compound & space group & case & functional & remark & result & expt. \\
\hline
HfSn2SiO8 & Pmmm & +2% biaxial strain in the (001) plane, other dimensions held & HSE06@PBE & - & calculated energy band gap 3.14 eV & - \\
Pb2TiRuO6 & Pmm2 & - & DFT-PBE & - & net spin moment 0.09 Bohr magnetons per atom & - \\
FeCoB2 & P21/m & -3% biaxial strain in the (100) plane & PET-OMat-S (machine-learned potential) & - & average volume per atom 7.6 Å³ per atom & - \\
InScN2 & P3m1 & - & DFT-PBEsol & - & elastic constant C33 158.5 GPa; elastic constant C44 48.48 GPa & - \\
BaGe4 & I4/mmm & - & DFT-PBEsol & - & average volume per atom 23.6 Å³ per atom & - \\
In3AsSb2 & Imm2 & -1.5% uniaxial strain along [100] & MACE-MPA-0 (machine-learned potential) & - & lowest ω_opt(Γ) (< 0 if imaginary) 44.83 1/cm & - \\
PdNi7 & C2/m & - & WC & - & calculated energy band gap 0.00 eV & - \\
Sb2RuFeO6 & Pmm2 & - & DFT-PBEsol & doubtful & formation energy -1.02 eV atom⁻¹ & - \\
MoCrC2 & P63/mmc & -0.5% biaxial strain in the (0001) plane & DFT-PBEsol & - & unit-cell edge length a 2.782 Å; unit cell dimension c 10.90 Å; volumetric mass density 7.819 g cm⁻³; mean distance to the closest neighbouring atom 2.070 Å; min. C–1NN distance 2.033 Å; first-shell C bond distance (max.) 2.183 Å & - \\
GePb3 & P-4m2 & - & DFT-r2SCAN & - & average volume per atom 36.8 Å³ per atom & - \\
CaLuNH2 & P-6m2 & - & PBE+D3(BJ) & doubtful & formation energy -0.42 eV atom⁻¹ & - \\
Li3SbNi2O6 & C2/m & C2/m order with 56% unlike pairs & DFT-PBEsol & doubtful: it includes the strain energy of another functional's geometry & formation energy -1.40 eV atom⁻¹ & - \\
NiSc2SnO6 & P-6m2 & - & rigid-ion Morse (force field) & doubtful: it relaxed to a cell whose proportions differ from the given one's by over 8% & average volume per atom 12.3 Å³ per atom & - \\
NiGe2 & Cmce & - & DFT-r2SCAN & - & D(E) averaged from about 0.4 eV below to about 0.4 eV above E_F 0.353 states/eV per atom & - \\
Rb5PBr2 & P4/mmm & - & PBE+D3(BJ) & - & calculated energy band gap 0.43 eV & - \\
CaYAl8 & Cmmm & +1.2% uniaxial strain along [010] & PW91 & - & D(E) averaged from about 0.2 eV below to about 0.2 eV above E_F 0.516 states/eV per atom & - \\
Hf2TiNbN4 & R3m & - & DFT-PBEsol & - & formation energy -1.77 eV atom⁻¹ & - \\
In8PAs7 & I-42m & - & DFT (LDA) & doubtful: it includes the strain energy of another functional's geometry & formation energy -0.21 eV atom⁻¹ & - \\
In4PAsSb2 & I-4 & - & DFT (LDA) & - & average volume per atom 29.7 Å³ per atom & - \\
marcasite-type RuAs2 & - & - & DFT-PBE & - & first-shell Ru bond distance (max.) 2.496 Å & - \\
SrAs2O6 & P-31m & - & HSE06@PBE & - & calculated energy band gap 5.27 eV & - \\
γ-TiCu & P4/nmm & -1% uniaxial strain along [001] & PET-OMAD-S (machine-learned potential) & - & average volume per atom 13.8 Å³ per atom & unstrained TiCu (P4/nmm): volume = 14.22 Å³/atom (diffraction) \\
SnSiGe2O8 & C2/c & - & DFT-PBE & - & average electron effective mass 0.24 m0 & - \\
Sc3Al2N5 & R-3m & +2.4% biaxial strain in the (0001) plane, other dimensions held & DFT-PBEsol & - & mean distance to the closest neighbouring atom 2.172 Å; min. Sc–1NN distance 2.227 Å; first-shell Sc bond distance (max.) 2.232 Å & - \\
RbI & - & atomically thin sheet & DFT-PBEsol & - & formation energy -1.59 eV atom⁻¹ & - \\
SiO2 & P6422 & +1.5% uniaxial strain along [1-100] & BKS (force field) & - & average volume per atom 13.9 Å³ per atom & unstrained SiO2 (P6222): volume = 13.23 Å³/atom (diffraction) \\
wurtzite ZnSe & - & - & DFT-PBEsol & without LO-TO splitting & highest-frequency Γ mode without LO–TO splitting 214 1/cm & ZnSe (zinc blende, F-43m): highest zone-centre phonon = 205 cm⁻¹ (powder, 300 K, Raman scattering) \\
Cr3Fe3Ge2 & Amm2 & - & r2SCAN+rVV10 & doubtful & D(E) averaged from about 0.2 eV below to about 0.2 eV above E_F 0.620 states/eV per atom; spin polarisation in the vicinity of the Fermi level 8.66 %; largest on-site spin moment 2.456 Bohr magnetons & - \\
Al2AsSb & P3m1 & +3% uniaxial strain along [1-100] & PET-OMat-S (machine-learned potential) & - & average volume per atom 27.2 Å³ per atom & - \\
Ba2ZrTiO6 & P4/mmm & -1.5% uniaxial strain along [110] & DFT-PBEsol & - & average lateral strain 0.378 % & - \\
hexagonal MnCoGe & P63/mmc & +2.4% biaxial strain in the (0001) plane & DFT-PBE & - & calculated energy band gap 0.00 eV & - \\
Nb4Te3 & R-3m & - & DFT-r2SCAN & doubtful: it includes the strain energy of another functional's geometry & formation energy 0.09 eV atom⁻¹ & - \\